[DFT-LDA] hexagonal W3MoSe8 (P-6m2), neutral Se vacancy defect (Vac_Se) (site 2 of 4), calculated in a cell of 36 atoms: calculated largest gap near E_F = 0.633 eV, calculated energy gap between occupied and unoccupied states = 0.633 eV
[r²SCAN+D3(BJ)-ATM] cubic SrTiO3 (Pm-3m), N substituting for O, 1 in 24: calculated largest gap near E_F = 1.404 eV, calculated energy gap between occupied and unoccupied states = 0.000 eV; vs experiment: undoped SrTiO3 (cubic perovskite, Pm-3m): band gap 3.2 eV
[PBE0@PBE] tetragonal ZnSb2O4 (zinc antimonite) (P42/mbc): calculated largest gap near E_F = 4.256 eV, calculated energy gap between occupied and unoccupied states = 4.256 eV
[DFT (r2SCAN)] rock-salt potassium chloride (Fm-3m), Cs on the K site (Cs_K), sublattice concentration 1/16: calculated largest gap near E_F = 5.756 eV, calculated energy gap between occupied and unoccupied states = 5.756 eV; vs experiment: undoped KCl (Fm-3m): band gap 8.1 eV (threshold of recombination-luminescence excitation)
[mBJ] triclinic InGa2As3 (P1): calculated largest gap near E_F = 0.964 eV, calculated energy gap between occupied and unoccupied states = 0.964 eV
[DFT (PBEsol)] tetragonal Mg2ZrO4 (I-42d), N on the O site (N_O), 12.5% N doping: calculated largest gap near E_F = 2.110 eV, calculated energy gap between occupied and unoccupied states = 0.564 eV
[DFT (PBEsol)] rhombohedral molybdenum disulfide, neutral S vacancy defect (Vac_S) (site 1 of 2), (0001)-oriented, in-plane biaxial strain of +1.5%, supercell size 36 atoms: calculated largest gap near E_F = 0.252 eV, calculated energy gap between occupied and unoccupied states = 0.164 eV
[PBE0] rhombohedral YAlO3 (yttrium orthoaluminate) (R32): calculated largest gap near E_F = 6.611 eV, calculated energy gap between occupied and unoccupied states = 6.611 eV
[HSE06+D3(BJ)] rhombohedral CdHgSSe (R3m), Zn on the Cd site (Zn_Cd), sublattice concentration 1/7: calculated largest gap near E_F = 0.956 eV, calculated energy gap between occupied and unoccupied states = 0.956 eV
[DFT (PBEsol)] GeSiN2O (Cm), S substituting for N (next to 1 Ge and 2 Si), 12.5% S: calculated largest gap near E_F = 2.794 eV, calculated energy gap between occupied and unoccupied states = 0.000 eV
[PBE0@PBE] monoclinic Ga2Al2SiO8 (C2/m), neutral O vacancy defect (Vac_O) (next to 1 Al and 2 Si), calculated in a cell of 39 atoms: calculated largest gap near E_F = 4.386 eV, calculated energy gap between occupied and unoccupied states = 4.386 eV
[DFT (PBE)] trigonal Y3Sc2AlN6 (P3m1), neutral N vacancy defect (Vac_N) (site 1 of 6), calculated in a cell of 36 atoms: calculated largest gap near E_F = 0.468 eV, calculated energy gap between occupied and unoccupied states = 0.000 eV
[r²SCAN0] rhombohedral SnSi4C5 (R3m), neutral Sn on the Si site (Sn_Si) (site 4 of 4), calculated in a cell of 40 atoms: calculated largest gap near E_F = 2.899 eV, calculated energy gap between occupied and unoccupied states = 2.899 eV
[DFT (PBE)] trigonal CdZn3S4 (P3m1), neutral Cd on the Zn site (Cd_Zn) (site 1 of 3), calculated in a cell of 32 atoms: calculated largest gap near E_F = 1.667 eV, calculated energy gap between occupied and unoccupied states = 1.667 eV; vs experiment: Cd0.25Zn0.75S (alloy, P63mc): band gap 3.2 eV (film, optical absorption)
[PBE0] monoclinic GeSi5N8 (Pm), neutral Si vacancy defect (Vac_Si) (site 4 of 5), calculated in a cell of 28 atoms: calculated largest gap near E_F = 2.694 eV, calculated energy gap between occupied and unoccupied states = 1.979 eV, net spin magnetic moment per cell = 4 μB, max. atomic spin moment m_s = 0.631 μB
[HSEsol] Ti3Se2O4 (C2): calculated largest gap near E_F = 2.303 eV, calculated energy gap between occupied and unoccupied states = 2.303 eV
[SCAN] monoclinic Y2TaNbO8 (C2), neutral native Nb interstitial (Nb_i), calculated in a cell of 24 atoms: calculated largest gap near E_F = 2.324 eV, calculated energy gap between occupied and unoccupied states = 0.521 eV
[SCAN] Sc3GaN4 (P4/mmm), neutral N vacancy (next to 4 Ga and 2 Sc), 32-atom cell: calculated largest gap near E_F = 0.356 eV, calculated energy gap between occupied and unoccupied states = 0.000 eV
[HSE06@PBE] monoclinic Cd3Se2Te (P21), S on the Se site (S_Se) (site 1 of 2), sublattice concentration 1/8: calculated largest gap near E_F = 0.990 eV, calculated energy gap between occupied and unoccupied states = 0.990 eV
[HSE06+D3(BJ)] β-NaFeO2-type magnesium silicon nitride: calculated largest gap near E_F = 5.521 eV, calculated energy gap between occupied and unoccupied states = 5.521 eV; vs experiment: band gap 5.6 eV (wurtzite-type superstructure, orthorhombic, powder, X-ray absorption and emission spectroscopy)
[r²SCANh] Mo2S3Te (P3m1): calculated largest gap near E_F = 0.720 eV, calculated energy gap between occupied and unoccupied states = 0.720 eV
[DFT (PBEsol)] spinel ZnGa2O4 (Fd-3m), neutral Ga vacancy, 28-atom cell: calculated largest gap near E_F = 2.059 eV, calculated energy gap between occupied and unoccupied states = 0.000 eV
[DFT (r2SCAN)] trigonal Al4In7GaN12 (P3m1), neutral Ga on the In site (Ga_In) (site 1 of 3), calculated in a cell of 24 atoms: calculated largest gap near E_F = 0.861 eV, calculated energy gap between occupied and unoccupied states = 0.861 eV
[TASK] rhombohedral MgCdTe2 (R3m), vanadium on the Cd site, +0.75% biaxial strain in the (0001) plane (cubic {111}), 14.3% V substitution (remark: doubtful): calculated largest gap near E_F = 1.024 eV